Simulation summary

At the HSE06 level, rhombohedral RbInTe2 [R-3m] shows a calculated band gap of 1.00 eV.
According to r2SCAN, cubic ScNi5 [F-43m] has a total magnetic moment per atom of 0.38 Bohr magnetons per atom.
According to r2SCAN+rVV10, KHS3 [P21] has a total magnetic moment per atom of 0.00 Bohr magnetons per atom.
At the r2SCAN level, the (105) surface of tetragonal V4Zn [I4/mmm] shows a surface formation energy of 2.28 J/m².
According to r2SCAN, the (10-13) surface of hexagonal Ca2ZnSn3 [P63/mmc] (remark: perhaps lowered by a distortion) has a surface formation energy of 0.73 J/m².
According to r2SCAN+U, Ba2VO4 [P21/c] has a calculated Eg^dir of 1.06 eV.
At the r2SCAN level, the (201) surface of monoclinic RaPd3P2 [C2/m] shows a work function of 3.19 eV.
According to r2SCAN+rVV10, C6H14N4 [P21/c] has an E_form of -0.18 eV atom⁻¹.
At the r2SCAN+rVV10 level, the (100) surface of monoclinic Cd2Sn2As3P [C2] shows a surface formation energy of 0.75 J/m².
According to AFQMC on the volume (with the RPA's size correction), chalcopyrite ZnSiAs2 has a bulk modulus from auxiliary-field quantum Monte Carlo of 78.6 GPa, an AFQMC equilibrium volume of 21.48 Å^3/atom and a ΔV/V (AFQMC − DFT) of 0.1 %.
At the r2SCAN level, the (110) surface of tetragonal MgSnP2 [I-42d] shows a VBM depth below vacuum of 5.67 eV.
According to r2SCAN+rVV10, the (01-11) surface of trigonal Cu6I5Br [P3m1] has a surface formation energy of 0.20 J/m².
According to r2SCAN, YCu4Al2 [I4/mmm] has an E_form of -0.37 eV atom⁻¹.
According to r2SCAN+U, rhombohedral Mn2FeTaO6 [R3] has a total magnetic moment per atom of 0.50 Bohr magnetons per atom.
At the r2SCAN level, the (121) surface of orthorhombic SrMg5Sn2 [Immm] shows a surface formation energy of 0.62 J/m².
At the r2SCAN level, Ti3InN [Pm-3m] shows an atomic volume of 14.8 Å^3/atom.
According to HSE06, orthorhombic BiInSeS2 [Pnma] has a calculated Eg^dir of 1.97 eV and a calculated band gap with SOC of 1.62 eV.
At the r2SCAN+rVV10 level, the (010) surface of orthorhombic P2O3F4 [Pcca] shows a VBM depth below vacuum of 8.19 eV.
At the DD-r2SCANH with spin-orbit coupling level, Na2ZnGeO4 [Pc] shows a calculated band gap of 6.53 eV.
At the r2SCAN level, the (001) surface of tetragonal BaLa2Ta2N6 [I4/mmm] shows a VBM depth below vacuum of 1.04 eV.
According to r2SCAN, monoclinic Ca2P2Se6 [P21/c] has an E_form of -1.06 eV atom⁻¹.
At the r2SCAN level, cubic Y4Si3 [I-43d] shows an atomic volume of 24.3 Å^3/atom.
At the r2SCAN level, the (131) surface of orthorhombic ZrInSn [Cmcm] shows a work function of 4.00 eV.
At the r2SCAN level, the (110) surface of ZnBeGe2N4 [Pc] (remark: may be polar) shows a surface formation energy of 2.00 J/m².
According to r2SCAN, rhombohedral Ca3N2 [R-3c] has a density of 2.72 g/cm3, a decomposition energy (negative if stable) of 17 meV atom⁻¹ and an E_coh per atom of 4.10 eV atom⁻¹. Experimentally, Ca3N2 (Ia-3) has a density of 2.63 g/cm³ (288 to 298 K).
According to rev-vdW-DF2, Sb3Te2S [P-3m1] has an atomic volume of 30.1 Å^3/atom.
At the HSE06 level, orthorhombic Ho2Cu2Sn [Cmmm] (remark: 4f levels left out) shows a calculated band gap of 0.00 eV.
According to r2SCAN+U, scheelite-type CaMoO4 has a density of 4.27 g/cm3 and a decomposition energy (negative if stable) of -185 meV atom⁻¹. Measurements on CaMoO4 (I41/a) find a density of 4.256 g/cm³ (powellite, tetragonal, X-ray).
According to the RPA on the bulk modulus (on r2SCAN's orbitals), SrZnAsF [P4/nmm] has a B0 (RPA) of 58.8 GPa.
According to HSE06, alpha-Ga2O3 [R-3c] has an atomic volume of 9.6 Å^3/atom. As measured, Ga2O3 (C2/m) has a volume of 10.44 Å³/atom (273 K, diffraction).
According to G0W0 with spin-orbit coupling, tetragonal Bi2OSe2 [P4/nmm] has a calculated band gap of 0.66 eV.
According to r2SCAN, the (211) surface of full-Heusler Pd2MnSn has a surface formation energy of 1.25 J/m².